{"compound": "Hg₂SiSeS₃", "space_group": "P1", "method": "WC", "remark": "doubtful: it includes the strain energy of another functional's geometry", "energy relative to the composition-weighted average of Hg₂SiS₄ and Hg₂SiSe₄ in their I-4 forms [meV per atom]": 1.455}
{"compound": "Pb₃SnTe₄", "space_group": "R-3m", "method": "MACE-MPA-0 (machine-learned potential)", "formation energy per atom [eV/atom]": -0.40}
{"compound": "MgY₂Ni", "space_group": "Cmmm", "method": "DFT-PBEsol", "average DOS within approximately ±0.4 eV of the Fermi level [states/eV per atom]": 0.792, "max. Γ phonon freq. (computed cell) [1/cm]": 217.5}
{"compound": "LiScTe2", "space_group": "R-3m", "method": "r2SCAN-L", "harmonic average of the effective mass of holes over crystal directions [m0]": 0.332}
{"compound": "BaGeO₃", "space_group": "R-3", "system": "+1% biaxial strain in the (11-20) plane, other dimensions held", "method": "DFT-r2SCAN", "avg. NN distance rNN [Å]": 2.046, "smallest first-neighbour distance of barium [Å]": 2.502, "first-shell Ba bond distance (max.) [Å]": 2.507}
{"compound": "FeSeS", "space_group": "Pmn2₁", "method": "SOGGA", "effective mass of electrons [m0]": 1.37}
{"compound": "LaBiO2Br2", "space_group": "P4mm", "method": "DFT-HSE06", "effective mass of electrons [m0]": 0.30}
{"compound": "GaB₃P₄", "space_group": "Cm", "method": "DFT-PBEsol", "remark": "doubtful: the gap is so narrow that the bands may be inverted", "effective mass of electrons [m0]": 0.32}
{"compound": "Ca3GaO", "space_group": "Pm-3m", "method": "optB88-vdW", "volume [Å^3/atom]": 21.6}
{"compound": "NaCuCdS2", "space_group": "P3m1", "method": "DFT-PBEsol", "lowest zone-centre optic mode frequency (negative when imaginary) [1/cm]": 44.45}
{"compound": "CrNb₂CN₂", "space_group": "Immm", "method": "DFT-r2SCAN", "volume [Å^3/atom]": 10.4}
{"compound": "GaBNSb", "space_group": "Pmc21", "method": "DFT (LDA)", "formation energy per atom [eV/atom]": -0.14}
{"compound": "MoSi₃C₄", "space_group": "Cm", "method": "MACE-MPA-0 (machine-learned potential)", "remark": "without LO-TO splitting", "highest Γ-point phonon frequency [1/cm]": 710}
{"compound": "K₃NbSe₄", "space_group": "I-43m", "method": "TPSSh", "calculated direct gap Eg,dir [eV]": 2.420}
{"compound": "ZnInAlSe₂S₂", "space_group": "C2", "method": "r2SCAN+rVV10", "energy relative to the composition-weighted average of ZnInAlS₄ and ZnInAlSe₄ in their I-4 forms [meV per atom]": 4.015}
{"compound": "NaNbS₃", "space_group": "R-3", "method": "DFT-PBEsol", "remark": "doubtful", "effective mass of electrons [m0]": 0.76}
{"compound": "CuNbO₃", "space_group": "C2/m", "system": "+3% biaxial strain in the (100) plane", "expt.": "unstrained CuNbO3 (C2/m): smallest direct gap = 2.09 eV (powder, diffuse reflectance)", "method": "DD-RSH-CAM", "calculated direct gap Eg,dir [eV]": 3.150}
{"compound": "ordered Sn₀.₅Ge₀.₅S₂", "space_group": "I-4", "method": "DFT-PBEsol", "C13 [GPa]": 18.80, "C33 [GPa]": 32.00, "C44 [GPa]": 18.27, "Voigt-Reuss-Hill Poisson ratio ν_VRH": 0.249, "aggregate compressional wave velocity VP [km/s]": 2.939, "polycrystalline shear wave velocity [km/s]": 1.698}
{"compound": "Ti₆PdPt", "space_group": "Pm-3", "system": "+2.25% biaxial strain in the (110) plane, other dimensions held", "method": "DFT-PBEsol", "average DOS within approximately ±0.2 eV of the Fermi level [states/eV per atom]": 1.336, "E(ε) − E(0) [meV per atom]": 16.50, "average in-plane stress (tensile positive) [GPa]": 7.119}
{"compound": "LiSc₂TaO₆", "space_group": "R3", "system": "+1.5% biaxial strain in the (0001) plane", "method": "DFT-PBEsol", "lowest zone-centre optic mode frequency (negative when imaginary) [1/cm]": 154.3}
{"compound": "Si₅CGe₄", "space_group": "I-4m2", "method": "DFT-HSE06", "C44 [GPa]": 83.93, "Voigt-Reuss-Hill Poisson ratio ν_VRH": 0.211, "Vickers hardness (empirical model) [GPa]": 10.69, "aggregate compressional wave velocity VP [km/s]": 7.015, "polycrystalline shear wave velocity [km/s]": 4.246, "Debye temperature from elastic constants [K]": 526.2}
{"compound": "CdSn", "space_group": "Pm-3m", "method": "DFT-PBEsol", "volume [Å^3/atom]": 24.4}
{"compound": "NiSiO₃", "space_group": "R-3", "system": "-2.25% uniaxial strain along [0001], other dimensions held", "method": "DFT-HSE06", "calculated band gap Eg [eV]": 5.16}
{"compound": "ordered Mg₀.₅Zn₀.₅Se", "space_group": "P3m1", "method": "WC", "volume [Å^3/atom]": 25.0}